Calculated properties

Compound  Space group  Functional  Lattice constant a [angstrom]  b-axis length [angstrom]  Cell length c [angstrom]  D_calc [g cm⁻³]  Average nearest-neighbor distance [angstrom]  Shortest interatomic distance d_min [angstrom]  experiment
MnP  Pnma, #62  GGA-PBEsol  5.156  3.090  5.809  6.166  2.247  2.247  a = 5.916 Å (orthorhombic, distorted NiAs type (Pbnm setting), single crystal, Pbnm setting, on the paper's own axes), density 5.776 g/cm³ (X-ray)